K3TeF (Pm-3m): theory against experiment

Lattice constant a
- lab: 5.255 Å (powder X-ray diffraction)
- calculated, DFT (PBEsol): 5.222 Å
- calculated, r2SCAN meta-GGA: 5.256 Å